Computed values

According to r2SCAN+rVV10, W2N3Br3 (space group Pm) has a mean atomic volume of 19 Å³/atom.

At the WC level, wurtzite indium monoantimonide (space group #186) shows a mean atomic volume of 35 Å³/atom. In experiments on InSb (F-43m), the volume is 33.98 Å³/atom (diffraction).

According to DFT-HSE06, NaLi2AcSb2 (space group #164) has a mean atomic volume of 26 Å³/atom.

At the r2SCAN+rVV10 level, FeGe2F6 (space group P-1) shows a mean atomic volume of 15 Å³/atom.

According to DFT-PBEsol, Ni2MnSb (space group #221) has a mean atomic volume of 14 Å³/atom. Experimentally, Ni2MnSb (Fm-3m) has a volume of 13.50 Å³/atom (diffraction).

At the DFT-HSE06 level, Ag2Li2TiS4 (space group I-42m) (+2% uniaxial strain along [001]) shows a mean atomic volume of 21 Å³/atom.

According to PET-OMat-S (machine-learned potential), BaPt2P (space group I41/amd) has a mean atomic volume of 27 Å³/atom.

According to DFT-HSE06, Ag2VPO6 (space group C2/m) has a mean atomic volume of 13 Å³/atom. When it is measured, the volume is 12.33 Å³/atom (diffraction).

According to optB88-vdW, ruthenium monoboride (RuB) (space group #187) (uniaxially strained by -0.8% along [11-20]) has a mean atomic volume of 10 Å³/atom.

At the r2SCAN+D3(BJ) level, Zr5SSe9 (space group #156) shows a mean atomic volume of 25 Å³/atom.

At the MACE-MPA-0 (machine-learned potential) level, Sc2CuInO5 (space group P3m1) (at 3 GPa) shows a mean atomic volume of 12 Å³/atom.

At the rev-vdW-DF2 level, silver(I) cyanide (AgCN) (space group #160) shows a mean atomic volume of 18 Å³/atom.

According to DFT-r2SCAN, WIr2Co (space group Amm2) has a mean atomic volume of 14 Å³/atom.

According to DFT-r2SCAN, Ni5Cu (space group #123) has a mean atomic volume of 11 Å³/atom.

According to DFT-HSE06, NbAg4 (space group #166) has a mean atomic volume of 18 Å³/atom.

At the DFT-r2SCAN level, Ni12SnSi3 (space group #123) shows a mean atomic volume of 11 Å³/atom.